First-principles data

Within rVV10, Ge₂C (I-4m2) is found to have a volume of 16.2 Å³ per atom.
BN (boron nitride) (P-6m2) ((0001) in-plane biaxial strain of +1%) was studied in r²SCAN+rVV10, where its volume equals 8.9 Å³ per atom. In experiments on unstrained BN (F-43m), the volume is 5.91 Å³/atom (diffraction).
Pb₃Si₅C₄ (P3m1) (under an applied pressure of 8 GPa) was studied in SevenNet-l3i5 (machine-learned potential), where its volume equals 16.3 Å³ per atom.
Within DFT (PBE), Cu₃Al₃N₂F₆ (P-4m2) is found to have a volume of 10.9 Å³ per atom.
PbVO₃ (P4mm) ((001) in-plane biaxial strain of +2.25%) was studied in CHGNet 0.3.0 (machine-learned potential) (remark: doubtful: it relaxed to a cell whose proportions differ from the given one's by over 8%), where its volume equals 15.0 Å³ per atom. Experimentally, unstrained PbVO3 (P4mm) has a volume of 13.45 Å³/atom (90 K, diffraction).
Na₃Cl₂Br (I4/mmm) was studied in PW91, where its volume equals 24.8 Å³ per atom.
Within DFT (LDA), FePd (iron palladium) (R-3m) ((10-10) in-plane biaxial strain of -1%) is found to have a volume of 12.7 Å³ per atom.
BaSb₂ (P2₁/m) was studied in PET-MAD-S 1.6 (machine-learned potential), where its volume equals 36.2 Å³ per atom.
Fe2OSe (I-4m2) was studied in PET-OMat-S (machine-learned potential) (remark: not the ground state), where its volume equals 15.7 Å³ per atom.
In₃AlGa₂P₆ (P31m) ((0001) in-plane biaxial strain of -1%) was studied in PET-OMat-S (machine-learned potential), where its volume equals 23.2 Å³ per atom.
Within DFT (PBE), Li (elemental lithium) (Im-3m) is found to have a volume of 20.2 Å³ per atom. Experimentally, Li (Im-3m) has a volume of 21.61 Å³/atom (293 K, diffraction).
Heusler VMn2Al (Fm-3m) was studied in DFT (LDA), where its volume equals 11.4 Å³ per atom.
AgCuBr2 (P-4m2) was studied in PBE+D3(BJ), where its volume equals 23.5 Å³ per atom.
Within DFT (PBE), KCrSe2 (R-3m) (+0.5% biaxial strain in the (0001) plane) is found to have a volume of 24.1 Å³ per atom.
Within DFT (PBEsol), Na2Mg2CSe (Pmm2) is found to have a volume of 21.7 Å³ per atom.
VPtSi (F-43m) was studied in DFT (PBE), where its volume equals 16.5 Å³ per atom.
SiO2 (Ima2) was studied in non-SCC DFTB (tight binding), where its volume equals 16.8 Å³ per atom. When SiO2 (P3121) is measured, the volume is 12.58 Å³/atom (diffraction).
CoAuSi₂ (Pmn2₁) was studied in SevenNet-l3i5 (machine-learned potential), where its volume equals 14.8 Å³ per atom.
AsTe (Fm-3m) ((001) in-plane biaxial strain of -0.5%) was studied in DFT (PBEsol), where its volume equals 24.8 Å³ per atom.
HfTiNb₂C₂N₂ (P3m1) (under uniaxial strain of +1% in the [11-20] direction) was studied in DFT (r2SCAN), where its volume equals 11.0 Å³ per atom.
CdZnTiSe₄ (I-4) ((001) in-plane biaxial strain of -1.5%) was studied in PET-OMAD-S (machine-learned potential), where its volume equals 25.0 Å³ per atom.
TiPdSi₂ (Pmc2₁) ((001) in-plane biaxial strain of +1.5%) was studied in DFT (PBEsol), where its volume equals 14.6 Å³ per atom.
BiSb3S6 (R3m) was studied in PBE+D3(BJ), where its volume equals 24.1 Å³ per atom.
HfTaC₂ (P4/mmm) (under an applied pressure of 15 GPa) was studied in DFT (PBE), where its volume equals 11.3 Å³ per atom.